Q: What does r²SCAN give for PrMgCo4 (F-43m)?
A: The energy of formation is 0.1 eV per atom.

Task: estimate the HSE06 result for Na2Th8(CN2)5N8 (I4/mmm).
Answer: calculated band gap 2.2 eV

Task: estimate the HSEsol result for SrCu16Be7SnSi7Te32 (P-42m).
Answer: density 5.69 g/cm³

Task: estimate the r²SCAN+rVV10 result for the (110) surface of LiMg2InTe4 (Pmn21).
Answer: surface energy 0.4 J/m²

Task: estimate the r²SCAN result for Nb10C7 (C2/m).
Answer: energy of formation -0.6 eV per atom

Q: What does r²SCAN give for Lu4Si6P3N17 (Cm)?
A: The volume is 12 Å³ per atom.

Task: estimate the r²SCAN result for MgRh5In4 (C2/m).
Answer: density 10.28 g/cm³, energy above competing phases -4 meV/atom, cohesive energy 4.42 eV/atom and states at Fermi level 0.18 per eV per atom

Q: What does HSE06 give for chalcopyrite CdSiSb2?
A: The calculated band gap is 0.8 eV.

Q: What does r²SCAN+rVV10 give for LiCr4Tc(CO)20(C2HNF2)3(CN)F2 (P1)?
A: The density is 2.16 g/cm³, the energy above competing phases is 539 meV/atom and the cohesive energy is 5.46 eV/atom.

Q: What does r²SCAN+rVV10 give for MgSc2Te4 (Pnma)?
A: The density is 4.85 g/cm³, the energy above competing phases is 45 meV/atom and the cohesive energy is 4.17 eV/atom.

Task: estimate the r²SCAN+U result for CaMoO4 (Ia-3d).
Answer: calculated least direct gap 4.47 eV
Experimentally, CaMoO4 (tetragonal scheelite, I41/a) has a band gap of 3.79 eV (powder, UV-vis diffuse reflectance).

Task: estimate the r²SCAN+rVV10 result for Sb3TeSe3(3 1 0) surface (I-43m).
Answer: surface energy 0.3 J/m²

Q: What does r²SCAN+U give for HgMoO4(1 1 0) surface (C2/c) (on: cation)?
A: The adsorption energy of NH3 on a metal or metalloid ion is -1.23 eV.

Task: estimate the r²SCAN result for NiPdCuIn (Pmmm).
Answer: net moment 0.0 μB per atom

Q: What does the study of adsorption in HSE06+D4 (starting from r²SCAN's structures) give for ZnAl2SiAs4(1 0 0) surface (I-4) (slab: large)?
A: The adsorption energy of CO by HSE06+D4 is -0.74 eV.

Task: estimate the r²SCANh result for B2O3 (P-6).
Answer: calculated least direct gap 7.55 eV, density 1.70 g/cm³ and energy above competing phases 41 meV/atom
In experiments on B2O3 (amorphous), the density is 1.8 g/cm³.

Task: estimate the r²SCAN+rVV10 result for KBiWMoO8 (I-4).
Answer: net moment 0.0 μB per atom

Task: estimate the r²SCAN result for MoGa2 (Fddd).
Answer: bulk modulus 161 GPa

Task: estimate the r²SCAN result for RuBe5 (F-43m).
Answer: energy of formation -0.2 eV per atom

Q: What does r²SCAN give for Cs3RbTlAl3S8 (Cc)?
A: The net moment is 0.0 μB per atom.

Q: What does r²SCAN give for YZrRe2Os2 (Cmc21)?
A: The density is 14.65 g/cm³, the cohesive energy is 7.22 eV/atom and the states at Fermi level is 0.634 per eV per atom.

Task: estimate the r²SCAN result for GeNb6O16 (C2/c).
Answer: mean surface energy of the equilibrium shape 0.58 J/m², share of the equilibrium shape on its main form of face 49 %, flatness of the equilibrium shape 2.1, elongation of the equilibrium shape 1.01, sphericity of the equilibrium shape 0.82 and formation energy of a 5 nm particle -2.681 eV per atom

Task: estimate the r²SCAN+rVV10 result for ordered HgTe0.5Se0.5 (Pmn21).
Answer: net moment 0.0 μB per atom

Task: estimate the r²SCAN result for MgNi3N(2 1 1) surface (Pm-3m) (no spin).
Answer: surface energy 1.8 J/m²

Q: What does r²SCAN+rVV10 give for InGaSe3 (P31c)?
A: The net moment is 0.0 μB per atom.

Task: estimate the r²SCAN+rVV10 result for Ba2WO3F4 (Cc).
Answer: volume 15 Å³ per atom
In the lab, it shows a volume of 15.59 Å³/atom (diffraction).

Task: estimate the r²SCAN result for Pt5Sb3(1 0 1) surface (Pbam) (remark: perhaps lowered by a distortion).
Answer: surface energy 0.6 J/m²

Q: What does G0W0 from r²SCAN (with r²SCAN's spin-orbit coupling added) give for Pb3SnO5 (Pmc21)?
A: The calculated least direct gap by G0W0 with spin-orbit coupling is 3.39 eV and the calculated excess of the least direct gap over the band gap by G0W0 with spin-orbit coupling is 0.00 eV.

Q: What does r²SCAN give for Al (P63/mmc)?
A: The volume is 16 Å³ per atom.
In experiments on Al (Fm-3m), the volume is 16.60 Å³/atom (diffraction).

Task: estimate the r²SCAN result for Pd5S2 (C2/c).
Answer: bulk modulus 133 GPa

Task: estimate the r²SCAN result for mullite-type Bi2Fe4O9(1 0 0) surface.
Answer: surface energy 0.8 J/m²

Q: What does r²SCAN give for TaNiPt2(1 1 1) surface (I4/mmm) (no spin)?
A: The surface energy is 2.6 J/m².